DFT results

- W2MoS4Te2 in #8, -1% strain applied along the [010] axis: r2SCAN+D3(BJ) directionally averaged hole effective mass (harmonic mean) 0.864 m0, E(ε) − E(0) 1.300 meV/atom, stress along the uniaxial loading direction (positive for tension) -1.991 GPa
- Sb2Si3S9 in P63/m, -1% biaxial strain in the (0001) plane: rev-vdW-DF2 directionally averaged hole effective mass (harmonic mean) 2.399 m0, E(ε) − E(0) 0.916 meV/atom, mean in-plane stress (negative in compression) -0.534 GPa
- In3S4 in Cmmm: DFT (PBEsol) V/N 22.3 Å³ per atom; vs experimental value: In3S4 (Fd-3m): volume = 22.02 Å³/atom (diffraction)
- WTiMo2Te8 in #44, +2.4% strain applied along the [010] axis: r2SCAN+rVV10 theoretical E_gap 0.00 eV
- CaNi3SiGe3O12 in #148: rSCAN theoretical E_gap 1.45 eV
- silver(II) fluoride (AgF2) in #64, ε_biax = +1% in the (010) plane: optB88-vdW theoretical E_gap 0.00 eV; vs experimental value: unstrained AgF2 (alpha-AgF2, Pbca): band gap = 2.2 eV (ceramic, spectroscopic ellipsometry)
- Co3Pt2Fe3 in #166: EAM (force field) lowest optical phonon frequency at Γ (imaginary shown as negative) 91.52 1/cm
- tritin tetroxide (Sn3O4) in #55: MACE-MPA-0 (machine-learned potential) V/N 16.7 Å³ per atom
- CsKMoBr6 in #216, with the lattice vectors of CsKUBr6: DFT (PBEsol) avg. NN distance rNN 2.828 Å, mean Mo-site bond distance (CN = 6) 2.535 Å
- Ba2SrZr2TiO9 in #164, with the lattice vectors of Ba2SrZr2PbO9: HSEsol theoretical E_gap 3.83 eV
- BaCu2P2 in P4/nmm: DFT (PBEsol) average DOS within approximately ±0.2 eV of the Fermi level 0.378 states/eV per atom
- ordered Sc2Rh4ZnIn0.5Ga0.5 in #139: PET-OMat-S (machine-learned potential) bulk elastic modulus 148 GPa
- β-germanium nitride in #176: r2SCAN meta-GGA (remark: doubtful) directionally averaged hole effective mass (harmonic mean) 5.664 m0
- Cu2ZnSiSe2Te2 in #5: PET-OMAD-S+D3(BJ) (machine-learned potential) ΔHf -0.17 eV atom⁻¹
- Ag2GaAsSe4 in #82: DFT (PBEsol) V/N 25.8 Å³ per atom
- In3HfRh8 in #156: DFT (PBEsol) (remark: without LO-TO splitting) maximum zone-center phonon frequency (no LO-TO splitting) 323 1/cm